Simulation summary

Formula & Space group & Case & experimental value & Method & Remark & Result \\
\hline
PtNi3GeSi3 & #146 & Pt-site Pd (PdPt), 1 of 4 replaced & - & OFR2 & - & average DOS within approximately ±0.4 eV of the Fermi level 0.400 states/eV per atom \\
calcium metagermanate (CaGeO3) & #140 & - & CaGeO3 (triclinic, P-1): formation enthalpy -1285.3 kJ/mol (298 K) & HSE06 & - & enthalpy of formation -2.34 eV atom⁻¹ \\
Mg2CdHgTe4 & #156 & (11-20) surface, film 6.9 angstroms in thickness & - & PET-OMAD-S (machine-learned potential) & - & E_surf 0.27 J/m^2 \\
BaSr2Ca3 & P4/mmm & Y substituting for Sr, 1 in 8 & - & r2SCAN & - & substitution energy 0.52 eV \\
ZrSnTe4 & #74 & (110) surface, film 14.0 angstroms in thickness & - & LDA & doubtful: it includes the strain energy of another functional's geometry & E_surf 0.35 J/m^2 \\
nickel polonide (NiPo) & #194 & (10-10) surface, film 10.8 angstroms in thickness & - & r2SCAN & - & E_surf 0.51 J/m^2 \\
calcium dioxide (CaO2) & #71 & - & - & HSEsol & - & calculated E_g^dir 4.619 eV \\
Ga2AlN3 & P31m & neutral Ga vacancy (site 2 of 2), 36-atom cell & Ga2AlN3 (alloy, P63mc): band gap 4.09 eV (film, photoluminescence peak) & HSE06 & - & calculated maximum gap around the Fermi energy 1.901 eV; calculated energy gap between occupied and unoccupied states 0.728 eV; total spin magnetic moment of the cell 3 μB; maximum site-projected spin moment 0.513 μB \\
Cs2FeNiC6N6 & Fm-3m & neutral Cs vacancy, 32-atom cell, from the pure elements & - & MACE-MPA-0 (machine-learned potential) & - & defect formation enthalpy ΔH_f 3.72 eV \\
ZrTiGe2O8 & #35 & (100) surface, film 9.6 angstroms in thickness & - & PBEsol & - & CBM depth below vacuum 6.24 eV \\
RaSb2O6 & #162 & (10-11) surface, film 11.0 angstroms in thickness & - & rMS-RPBEl & - & ionization potential 6.56 eV \\
tungsten(IV) telluride (WTe2) & #187 & 2D slab, layer count 1 & - & vdW-DF-cx & - & ionization potential 4.74 eV \\
Bi2Sb4SeTe8 & #156 & - & - & PBE0-1/3 & - & calculated maximum gap around the Fermi energy 1.373 eV; calculated energy gap between occupied and unoccupied states 1.373 eV \\
MgRh6SiAs3 & #187 & - & - & SG4 & - & average DOS within approximately ±0.4 eV of the Fermi level 0.464 states/eV per atom \\
HfFeGe & #139 & - & - & PBEsol & - & net spin moment 0.52 Bohr magnetons per atom \\
Au3Ag & #139 & - & - & PBEsol & - & enthalpy of formation -0.04 eV atom⁻¹ \\